DFT results

At the LDA level, SrCoGe3 (space group I4mm) (compare: mixture) shows a volume in LDA of 17.79 Å³ per atom and a formation energy in LDA of -0.514 eV per atom. At the LDA level, Ti4N5 (space group I4/m, tetragonal) (compare: mixture) shows a volume in LDA of 9.74 Å³ per atom and a formation energy in LDA of -1.864 eV per atom. At the LDA level, Al2Zn2La (space group I4/mmm, tetragonal) (compare: elements) shows a volume in LDA of 18.71 Å³ per atom and a formation energy in LDA of -0.469 eV per atom. In experiments on it, the volume is 20.29 Å³/atom (diffraction). At the LDA level, CrB-type PdZr (compare: elements) shows a volume in LDA of 18.06 Å³ per atom and a formation energy in LDA of -0.683 eV per atom. Measurements on PdZr (Cm) find a formation enthalpy of -122.6 kJ/mol (high-temperature mixing calorimetry at 1400 K). At the LDA level, Ba2IrO3 (space group Immm) (compare: elements) shows a volume in LDA of 16.46 Å³ per atom, a formation energy in LDA of -2.235 eV per atom and a largest moment on an atom in LDA of 0.00 μB. According to LDA, Co2FeMn (space group P4/mmm, tetragonal) (compare: elements) has a volume in LDA of 10.70 Å³ per atom, a formation energy in LDA of 0.136 eV per atom and a largest moment on an atom in LDA of 2.68 μB.